First-principles data

Mo6 Ru7 (space group R$\bar{3}$m) by r2SCAN+rVV10 => volume 14.8 Å³/atom
F1 H1 O1 Zn1 (space group Pmn2$_1$) by HSE06 => volume 9.2 Å³/atom; vs observed: F1 H1 O1 Zn1 (Pnma): volume = 9.38 Å³/atom (diffraction)
LaScAl2O6 (space group P-3m1) by HSE06 => volume 11.8 Å³/atom
Al2 Co1 Ni1 (space group I4/mmm) by PET-OMat-S (machine-learned potential) => volume 11.9 Å³/atom
Ag1 Hg1 S1 (space group Ima2) by SCAN+rVV10 => volume 25.0 Å³/atom
Mg2 Mo1 N3 (space group C2/c) by SOGGA => volume 11.6 Å³/atom
Cd2 O4 Si1 (space group Pbam) by r²SCAN => volume 10.9 Å³/atom
infinite-layer SrCuO$_2$ (space group P4/mmm) by LDA+U => volume 12.5 Å³/atom
Cu1 F6 In1 Rb1 (space group P$\bar{3}$1m) by SevenNet-0 (machine-learned potential) => volume 18.9 Å³/atom
Zr2BAs (space group Cmcm) by r2SCAN+SOC => volume 16.9 Å³/atom
Hg1 Pb1 Se3 Sn1 (space group P2$_1$/m) by SevenNet-0 (machine-learned potential) => volume 31.2 Å³/atom
B1 Mg3 N3 (space group P4/mmm), (001) in-plane biaxial strain of +2% by MACE-MPA-0 (machine-learned potential) => volume 11.2 Å³/atom; vs observed: unstrained B1 Mg3 N3 (P63/mmc): volume = 12.46 Å³/atom (diffraction)